First-principles data

[LDA] NaAgS [Cmme] (remark: without LO-TO splitting): top optical phonon = 349 cm⁻¹
[HISS] Y2In2GaN5 [R-3m]: elastic constant C13 = 104.5 GPa, elastic constant C33 = 383.9 GPa, elastic constant C44 = 79.80 GPa, Poisson's ratio (Hill average) = 0.341, longitudinal speed of sound in a polycrystal = 6.395 km/s, transverse speed of sound in a polycrystal = 3.141 km/s
[PBEsol] Lu2NbPO8 [P-42m]: mean electron mass = 2.20 electron masses
[HSE06] ZrMoZn4 [F-43m]: calculated band gap = 0.00 eV
[PBEsol] InGa6P5As2 [R3m], -2.25% [11-20] uniaxial strain: lowest optical phonon at the zone centre (negative if imaginary) = 32.22 cm⁻¹
[PET-MAD-S 1.6 (machine-learned potential)] La2PbSnO6 [R-3]: shear modulus (Hill average) = 36.91 GPa, Young's modulus (Hill average) = 97.50 GPa, elastic constant C11 = 191.8 GPa, elastic constant C12 = 104.0 GPa, elastic constant C13 = 44.67 GPa, elastic constant C33 = 108.0 GPa
[r2SCAN] CrFeCoGe [F-43m] (remark: doubtful: the cells may be in different spin or electronic states, so their differences needn't come from the stated change): density of states within about 0.2 eV of the Fermi level = 0.954 states/eV per atom, mean Fermi velocity = 2.605 10⁵ m/s, spin polarisation near the Fermi level = -46.40 %, largest spin moment on one atom = 2.677 μB
[MS1] PbCd2S3 [Imm2]: volume = 28.8 Å³ per atom
[HSE06] Rb2BaCd2O4 [C2/m]: density = 5.158 g/cm³, mean distance to the nearest neighbour = 2.349 Å, lattice constant a = 13.19 Å, lattice constant b = 3.910 Å, lattice constant c = 9.577 Å, β of the conventional cell = 128.9 °
[LDA] face-centered cubic gold: density of states within about 0.2 eV of the Fermi level = 0.280 states/eV per atom, mean Fermi velocity = 13.46 10⁵ m/s, shear modulus (Hill average) = 25.10 GPa, Young's modulus (Hill average) = 72.21 GPa, elastic constant C11 = 214.2 GPa, elastic constant C12 = 186.9 GPa [experimental value: shear modulus = 27 GPa, Young's modulus = 74.5 GPa (polycrystal, cast), C11 = 186 GPa (single crystal, 298 K, adiabatic), C12 = 163 GPa (fcc, 298 K)]
[r2SCAN+SOC] Ti3Nb3C4N2 [P4mm]: energy of formation = -1.12 eV per atom
[vdW-DF3-opt2] Pb2Cd2S3Te [R3m]: energy of formation = -0.46 eV per atom